SrLaTi2O6 (I-42m) / DFT-r2SCAN / unit cell dimension a: 5.520 Å / c: 7.905 Å / density: 5.767 g/cc / average nearest-neighbor distance: 2.095 Å
NiPtSn$_2$ (P$\bar{3}$m1, trigonal), constrained to the NiPtBi$_2$ lattice / DFT-PBEsol / average DOS within approximately ±0.2 eV of the Fermi level: 0.495 states/eV per atom / Fermi velocity averaged over the Fermi surface: 7.668 10⁵ m/s
10H-silicon carbide (P3m1, trigonal), at 12 GPa / PET-MAD-S 1.6 (machine-learned potential) / volume: 9.8 Å3/atom [measured: SiC (P3m1) at ambient pressure: volume = 10.34 Å³/atom (diffraction)]
hcp nickel, sheared by +4.5% between the [1$\bar{1}$00] and [11$\bar{2}$0] axes / DFT-r2SCAN / average DOS within approximately ±0.2 eV of the Fermi level: 1.519 states/eV per atom / Fermi velocity averaged over the Fermi surface: 2.552 10⁵ m/s / spin polarization around the Fermi energy: -81.05 % / largest on-site spin moment: 0.737 μB / strain energy: 7.990 meV per atom / τ: 5.386 GPa [measured: unstrained Ni (fcc, Fm-3m): ordered moment = 0.6 μB (for Ni, 0 K, neutron diffraction)]
solid hydrogen peroxide (HO) / DFT (LDA) / volume: 6.3 Å3/atom [measured: volume = 8.24 Å³/atom (diffraction)]
BeHg$_3$Te$_4$ (P$\bar{4}$3m, cubic) / DFT-PBEsol / volume: 30.9 Å3/atom
BaSr$_4$N$_2$S$_2$ (C2/m, monoclinic) / DFT-HSE06 / volume: 26.0 Å3/atom
Ti$_3$Fe$_2$In (P4/mmm, tetragonal) / N12 / volume: 14.6 Å3/atom